Calculated properties

| formula | symmetry | system | functional | average volume per atom [A^3/atom] | observed |
|---|---|---|---|---|---|
| B2 ScRu | - | - | DFT (LDA) | 15.4 | volume 16.43 Å³/atom (diffraction) |
| Cu | No. 225 | -1.6% equibiaxial strain in (001) | DFT-PBEsol | 11.2 | unstrained Cu (Fm-3m): volume 11.81 Å³/atom (diffraction) |